formula & symmetry & system & theory & remark & formation enthalpy [eV per atom] & lab value \\
\hline
stannite Cu$_{2}$CoSnSe$_{4}$ & - & - & LDA & doubtful: it includes the strain energy of another functional's geometry & -0.05 & - \\
LaYTa$_{2}$O$_{8}$ & C2 & - & MACE-MPA-0 (machine-learned potential) & - & -3.42 & - \\
Nb$_{3}$NiO$_{8}$ & Cm & - & OFR2 & doubtful: it includes the strain energy of another functional's geometry & -2.41 & - \\
PdCu & Pnma & - & PBEsol & - & -0.09 & PdCu (Pm-3m): formation enthalpy -25.3 kJ/mol, or -0.131 eV/atom \\
Mg4In3Ge & P4/mmm & - & HSE06 & doubtful: it includes the strain energy of another functional's geometry & -0.10 & - \\
TaTi4W5 & P4/mmm & - & SevenNet-0 (machine-learned potential) & - & -0.21 & - \\
Mg3YLu2Pd2Au & Amm2 & - & HSE06 & doubtful: it includes the strain energy of another functional's geometry & -0.74 & - \\
TiVGe$_{2}$Si$_{2}$ & F222 & - & PBEsol & - & -0.47 & - \\
MnWP2 & P63/mmc & - & SevenNet-0 (machine-learned potential) & - & -0.51 & - \\
ScAl$_{3}$S$_{4}$F$_{4}$ & P3m1 & - & r²SCAN+D3(BJ) & - & -2.35 & - \\
Ir3RuSe8 & R-3 & - & MS0 & doubtful: it includes the strain energy of another functional's geometry & -0.21 & - \\
Zr$_{8}$NiRuGa$_{2}$ & P422 & - & AM05 & doubtful: it includes the strain energy of another functional's geometry & -0.40 & - \\
HfSnPtS$_{6}$ & P$\bar{3}$1c & - & rev-vdW-DF2 & - & -0.84 & - \\
Cu$_{6}$AuSn & P$\bar{6}$m2 & - & LAK & doubtful: it includes the strain energy of another functional's geometry & 0.05 & - \\
Ca$_{2}$LiIn$_{3}$Al$_{4}$ & P$\bar{4}$m2 & - & HSE06 & doubtful: it includes the strain energy of another functional's geometry & -0.23 & - \\
LuS2 & P21/c & - & PET-OMat-S (machine-learned potential) & - & -1.66 & - \\
Ti6NiS2 & P-62m & - & LDA & doubtful: it includes the strain energy of another functional's geometry & -0.94 & - \\
KIBr$_{2}$ & P6$_{3}$/mmc & - & WC & - & -1.20 & - \\
Ta2Nb2AsP7 & P1 & - & HSE06 & doubtful: it includes the strain energy of another functional's geometry & -0.79 & - \\
In$_{3}$S$_{4}$ & C2/m & - & revTPSS & doubtful: it includes the strain energy of another functional's geometry & -0.52 & - \\
Y2InGa2As5 & I4mm & - & PBEsol & - & -0.57 & - \\
K$_{2}$In$_{2}$S$_{3}$Te & C2 & - & PBEsol & - & -0.84 & - \\
Sc$_{2}$GeSe$_{4}$ & P1 & P1-ordered, unlike-pair fraction 50% & r²SCAN & - & -1.41 & - \\
NbTiSnS$_{6}$ & P3m1 & - & r²SCAN+rVV10 & - & -1.11 & - \\